DFT results

Task: estimate the r²SCAN result for InTe [#225].
Answer: E_f -0.39 eV/atom
In experiments on InTe (I4/mcm), the formation enthalpy is -71.2 kJ/mol (298.15 K, direct synthesis in a calorimetric bomb).